## indium nitride
DFT-PBEsol results
mean atomic volume: 15.5 Å³ per atom
expt.: volume 15.39 Å³/atom (diffraction)

## NbTiSr2O6 in P4/mmm
DFT-PBEsol results
mean atomic volume: 12.4 Å³ per atom

## Na2Si2O5 in I41/a
MACE-MPA-0 (machine-learned potential) results
mean atomic volume: 15.1 Å³ per atom
expt.: volume 14.04 Å³/atom (diffraction)

## B2 AlIr
DFT-r2SCAN results
mean atomic volume: 13.4 Å³ per atom

## Al2In2N3P in Pmm2
rev-vdW-DF2 results
mean atomic volume: 15.2 Å³ per atom

## SiIn in I-4m2
DFT-PBE results
mean atomic volume: 21.6 Å³ per atom

## palladium antimonide in F-43m
RPBE results
mean atomic volume: 28.0 Å³ per atom
expt.: PdSb (P63/mmc): volume 20.10 Å³/atom (diffraction)

## In3PAs2 in I-4m2, -1.5% biaxial strain in the (001) plane
DFT-PBEsol results
mean atomic volume: 26.9 Å³ per atom

## Al3Ga3As5Sb in P3m1, -2% (0001) biaxial strain
DFT-PBEsol results
mean atomic volume: 23.0 Å³ per atom

## CsCl-type FeCo, under uniaxial strain of +0.8% in the [001] direction
DFT-PBE results
mean atomic volume: 11.6 Å³ per atom
expt.: unstrained FeCo (Pm-3m): volume 11.66 Å³/atom (diffraction)

## CoMnB2 in Pmn21
PET-OMat-S (machine-learned potential) results
mean atomic volume: 8.1 Å³ per atom

## ZnCd3O4 in P1
MACE-MPA-0 (machine-learned potential) results
remark: doubtful: the cells may differ in a second way, such as a distortion that only some of them made, so their differences needn't come from the stated change
mean atomic volume: 13.1 Å³ per atom

## ilmenite-type zinc metagermanate, +1% (10-10) biaxial strain
PET-OMAD-S (machine-learned potential) results
mean atomic volume: 10.0 Å³ per atom

## Sc2GeSiO7 in Cm, +1.5% (001) biaxial strain
rigid-ion Morse (force field) results
mean atomic volume: 12.3 Å³ per atom

## TiZrHfN3 in Imm2, -0.8% (001) biaxial strain
DFT-PBE results
mean atomic volume: 11.1 Å³ per atom

## niobium phosphide in P63/mmc, wurtzite input cell
RPBE results
mean atomic volume: 19.8 Å³ per atom

## NbBa2InO6 in P4/mmm, at 3 GPa
DFT-PBEsol results
mean atomic volume: 14.0 Å³ per atom

## GeSnO4 in P-3m1, at 2 GPa
PET-OMAD-S (machine-learned potential) results
mean atomic volume: 23.9 Å³ per atom

## TaNbS5 in I4mm
PET-OMAD-S (machine-learned potential) results
mean atomic volume: 33.5 Å³ per atom

## In6NI3 in Fm-3m
PET-MAD-S 1.6 (machine-learned potential) results
mean atomic volume: 38.2 Å³ per atom

## In3NAsSb in P3m1, -0.8% biaxial strain in the (0001) plane
DFT-r2SCAN results
mean atomic volume: 25.5 Å³ per atom

## Sn2RbSb3O12 in R-3
MACE-MPA-0 (machine-learned potential) results
mean atomic volume: 17.4 Å³ per atom

## GaInSbAs in P3m1
DFT-PBE results
mean atomic volume: 30.1 Å³ per atom

## Hg3S2Te in C2, C2 ordered phase, 27% dissimilar pairs
PBE+D3(BJ) results
mean atomic volume: 26.3 Å³ per atom

## Al2CoRu in Fm-3m
DFT-PBEsol results
mean atomic volume: 12.3 Å³ per atom

## Zn4SSe3 in R3m
PET-OMat-S (machine-learned potential) results
mean atomic volume: 22.7 Å³ per atom

## Te2MoO9 in P4/mmm
DFT-PBE results
mean atomic volume: 14.0 Å³ per atom

## Sb4SSe3I4 in Pm
PET-MAD-S 1.6+D3(BJ) (machine-learned potential) results
mean atomic volume: 31.5 Å³ per atom

## In2GaPAs2 in I-4m2
PBE+D3(BJ) results
mean atomic volume: 25.6 Å³ per atom

## Hf2PbSrO6 in Pmm2
DFT-PBE results
remark: doubtful
mean atomic volume: 14.6 Å³ per atom

## NbTaSi2 in R-3m
DFT-PBEsol results
mean atomic volume: 16.6 Å³ per atom

## AuLi2KO2 in I4mm, under uniaxial strain of +1.5% in the [110] direction
SevenNet-0 (machine-learned potential) results
mean atomic volume: 15.3 Å³ per atom